{"formula": "cubic NbKO3", "case": "uniaxial strain ∥ [001]: -1%", "xc": "PBEsol", "volume per atom [Å³/atom]": 12.5, "measured": "unstrained NbKO3 (P4mm): volume 12.98 Å³/atom (diffraction)"}
{"formula": "Ga8Si3GeO4", "sg": "C2, No. 5", "xc": "r²SCAN", "volume per atom [Å³/atom]": 16.7}
{"formula": "Ta2Se", "sg": "P4/nmm, No. 129", "xc": "rVV10", "volume per atom [Å³/atom]": 19.8, "measured": "volume 18.67 Å³/atom (diffraction)"}
{"formula": "Zr3O", "sg": "P6322, No. 182", "case": "-1% isotropic strain within the (0001) plane", "xc": "PBEsol", "volume per atom [Å³/atom]": 17.2, "measured": "unstrained Zr3O (R-3c): volume 17.83 Å³/atom (diffraction)"}